DFT results

At the r²SCAN level, monoclinic intermetallic Ba3AgGa (C2/m) shows a volume of 43.7 Å³/atom.
At the r²SCAN level, orthorhombic intermetallic TiNb2Mo3 (Cmmm) shows a volume of 16.4 Å³/atom.
According to r2SCAN+rVV10, monoclinic BaCe2Si2S8 (Cc) has a volume of 24.9 Å³/atom.
At the r2SCAN+rVV10 level, C10H7Br5O2 (Cc) shows a volume of 13.8 Å³/atom. As measured, C10H7Br5O2 (Cc) has a volume of 14.30 Å³/atom (90 K, diffraction).
At the r2SCAN+U level, Rb3Cu2PdF9 (C2) shows a volume of 14.6 Å³/atom.
At the r²SCAN level, Cs2TeOF4 (Cmcm) shows a volume of 21.9 Å³/atom. Experimentally, Cs2TeOF4 (Cmcm) has a volume of 21.96 Å³/atom (diffraction).
At the r²SCAN level, YScS2 (R3m) shows a volume of 19.6 Å³/atom.
At the r2SCAN+rVV10 level, triclinic C12H10Cd2N16 (P-1) shows a volume of 11.1 Å³/atom. In experiments on it, the volume is 11.77 Å³/atom (293 K, diffraction).